Computed values

Task: estimate the PBEsol result for Sn2Cu3Ag3 (space group Pm) ((001) in-plane biaxial strain of +1.6%).
Answer: volume 16.2 Å³/atom

Task: estimate the PBEsol result for inverse perovskite InTi3N (+0.75% [110] uniaxial strain).
Answer: lowest optical phonon at the zone centre (negative if imaginary) 154.8 cm⁻¹

Task: estimate the r2SCAN result for ordered W0.5Mo0.5BiI (space group P-6m2).
Answer: density of states within about 0.2 eV of the Fermi level 1.057 states/eV per atom

Q: What does LDA give for Ca2AsCl (space group P3m1) ((0001) in-plane biaxial strain of +3%)?
A: The mean electronic relative permittivity is 5.181.

Task: estimate the AM05 result for ZnO (space group P42/mmc).
Answer: volume 12.0 Å³/atom
Experiment gives ZnO (P63mc) a volume of 11.90 Å³/atom (298 K, diffraction).

Q: What does LDA give for RuMo7 (space group Im-3m)?
A: The formation energy is 0.07 eV/atom.

Q: What does PBEsol give for CuAl2 (space group P-3m1)?
A: The lattice constant a is 2.842 Å, the lattice constant c is 6.163 Å, the density is 4.526 g/cm³, the mean distance to the nearest neighbour is 2.545 Å, the shortest distance from Cu to its first shell of neighbours is 2.545 Å and the longest distance from Cu to its first shell of neighbours is 2.842 Å.
When CuAl2 (θ, I4/mcm) is measured, the density is 4.36 g/cm³.

Q: What does LDA give for C (space group R-3m) ((0001) in-plane biaxial strain of -2%)?
A: The volume is 8.5 Å³/atom.
In the lab, unstrained C (Fd-3m) shows a volume of 5.67 Å³/atom (293 K, diffraction).

Q: What does PBE0@PBE give for zincblende MgTe?
A: The computed band gap is 4.04 eV.
In experiments on it, the band gap is 3.6 eV.

Q: What does HSE06 give for a freestanding sheet of Sc2Ge2Se5 (+1% in-plane biaxial strain)?
A: The electron affinity is 4.72 eV.

Task: estimate the r2SCAN result for Ni4Pd3Ge4Si (space group I4mm).
Answer: formation energy -0.28 eV/atom

Q: What does r2SCAN give for SnCoCu2Se4 (space group C2) ((001) in-plane biaxial strain of +3%)?
A: The largest spin moment on one atom is 2.338 μB.

Q: What does PBE+D4 give for BAl3Sb2As2 (space group Amm2)?
A: The formation energy is 0.02 eV/atom.

Q: What does PBE give for Sr2HfNbO6 (space group P4/mmm) (remark: doubtful: it includes the strain energy of another functional's geometry)?
A: The formation energy is -3.05 eV/atom.

Q: What does WC give for CdPbCs2Cl6 (space group P4/mmm) ((001) in-plane biaxial strain of +0.5%)?
A: The electron effective mass is 0.37 m_e.

Q: What does PBE+D3(BJ) give for CdSn5O6 (space group Cm) (at 10 GPa)?
A: The computed band gap is 0.00 eV.

Task: estimate the MACE-MPA-0 (machine-learned potential) result for SnCO4 (space group C2/m).
Answer: formation energy -1.22 eV/atom

Task: estimate the r2SCAN result for CaMnAsBi (space group I4/mmm) ((001) in-plane biaxial strain of +4.5%).
Answer: magnetic moment 0.00 μB/atom

Q: What does rev-vdW-DF2 give for ordered Sn0.5Ge0.5Sb2Te4 (space group P2/m)?
A: The lattice constant a is 7.520 Å, the lattice constant b is 4.326 Å, the lattice constant c is 13.95 Å, the density is 6.318 g/cm³, the mean distance to the nearest neighbour is 3.032 Å and the β of the conventional cell is 100.3 °.

Q: What does PBE give for Ti2MoHfO8 (space group P2)?
A: The volume is 12.6 Å³/atom.

Q: What does r2SCAN give for ordered Ga0.5Al0.5Sb (space group C2/m)?
A: The volume is 23.3 Å³/atom.

Q: What does r2SCAN give for SnIn2Pd9 (space group P-3m1)?
A: The formation energy is -0.48 eV/atom.

Task: estimate the EAM (force field) result for MoAg (space group P21/m) (remark: doubtful).
Answer: volume 17.5 Å³/atom

Task: estimate the PBE result for Hf2LaKO6 (space group Pmm2).
Answer: computed smallest direct gap 3.901 eV

Q: What does PBEsol+D3(BJ) give for SrGa2 (space group P6/mmm)?
A: The volume is 24.2 Å³/atom.

Q: What does PBE give for Mn3Er2B6 (space group Cmmm)?
A: The volume is 10.7 Å³/atom.

Task: estimate the PBE result for ordered Si0.5Ge0.5 (space group R3m) ((0001) in-plane biaxial strain of +1%) (remark: without LO-TO splitting).
Answer: highest zone-center phonon 438 cm-1
Measurements on Si0.5Ge0.5 (diamond-type random alloy, Fd-3m) find a highest zone-centre phonon of 490 cm⁻¹ (film, 300 K, Raman scattering).

Q: What does r2SCAN give for MgGeNP (space group P3m1)?
A: The formation energy is -0.49 eV/atom.

Task: estimate the PBEsol result for AlB2-type ZrB2.
Answer: density of states within about 0.2 eV of the Fermi level 0.105 states/eV per atom

Task: estimate the PBE+D3 result for BiAsPI (space group P3m1).
Answer: volume 27.6 Å³/atom

Q: What does PBE give for MoCrO6 (space group P2_1/m) (remark: doubtful: it includes the strain energy of another functional's geometry)?
A: The formation energy is -1.66 eV/atom.

Q: What does LAK give for GaScIn2N4 (space group Cm)?
A: The electron effective mass is 0.17 m_e.